Simulation summary

VWO4 (space group I-4m2), initial structure: F222 by PBE+U → density of states within about 0.2 eV of the Fermi level 0.362 states/eV per atom, spin polarisation near the Fermi level 76.61 %, largest spin moment on one atom 2.112 μB
CsCl-type ScRu by DFT (PBE) → density of states within about 0.2 eV of the Fermi level 0.938 states/eV per atom, mean Fermi velocity 5.149 10⁵ m/s, Drude plasma energy (mean over directions) 7.323 eV, resistivity times mean free path, ρλ (mean over directions) 6.407 10⁻¹⁶ Ω m²
CuNd2O4 (space group I4/mmm), +1.5% strain along [001], no Poisson relaxation by DFT-LDA → density of states within about 0.2 eV of the Fermi level 2.693 states/eV per atom, spin polarisation near the Fermi level 97.27 %, largest spin moment on one atom 2.714 μB, energy relative to the unstrained cell 1.824 meV/atom, uniaxial stress, positive in tension 3.629 GPa [expt.: unstrained CuNd2O4 (I4/mmm): ordered moment 1.3 μB (for Nd, 0.4 K, neutron diffraction)]
Bi2K (space group Fd-3m) by PBEsol+D3(BJ) (remark: doubtful: the k-mesh, or the interpolation on it, may be too coarse) → density of states within about 0.2 eV of the Fermi level 0.613 states/eV per atom
WMoO5 (space group I4mm) by DFT (PBE) → density of states within about 0.2 eV of the Fermi level 0.412 states/eV per atom
PtLa2O4 (space group I4/mmm) by AM05 → density of states within about 0.2 eV of the Fermi level 0.266 states/eV per atom
NbW3C4 (space group P4/mmm) by DFT (PBE) → density of states within about 0.2 eV of the Fermi level 0.489 states/eV per atom
In3GaSe4 (space group Cmmm), +1.5% uniaxial strain along [001] by DFT (PBEsol) → density of states within about 0.2 eV of the Fermi level 0.401 states/eV per atom, energy relative to the unstrained cell 0.834 meV/atom, uniaxial stress, positive in tension 0.696 GPa